Computed values

scandium sodium niobium oxide ScNaNb2O7 (C2); hybrid DFT (HSE06); avg. distance from Nb to its 4 NNs 1.863 angstrom
Ta2CSb2 (R-3m), freestanding sheet, 2 monolayers; rVV10; density of electronic states g(E) within roughly 0.2 eV on either side of the Fermi level 0.436 states/eV per atom
copper indium telluride (Pmn21), neutral Cu-on-Te antisite defect (next to 3 Cu and 1 In), 32-atom simulation cell; hybrid DFT (HSE06); theoretical maximum bandgap in the neighbourhood of the Fermi energy 0.491 eV; theoretical energy of the lowest unoccupied state relative to the highest occupied state 0.000 eV; vs experiment: undoped CuInTe2 (I-42d): band gap = 1.06 eV
ScRh2Si2 (I4/mmm), Pt substituting for Rh, 1 in 10; TM; density of electronic states g(E) within roughly 0.4 eV on either side of the Fermi level 0.435 states/eV per atom